Experiment gives unstrained K2PtBr6 (Fm-3m) a volume of 30.80 Å³/atom (diffraction). Within PBEsol, vacancy-ordered double perovskite K₂PtBr₆ (-1.5% (001) biaxial strain) is found to have an average volume per atom of 28 Å^3/atom.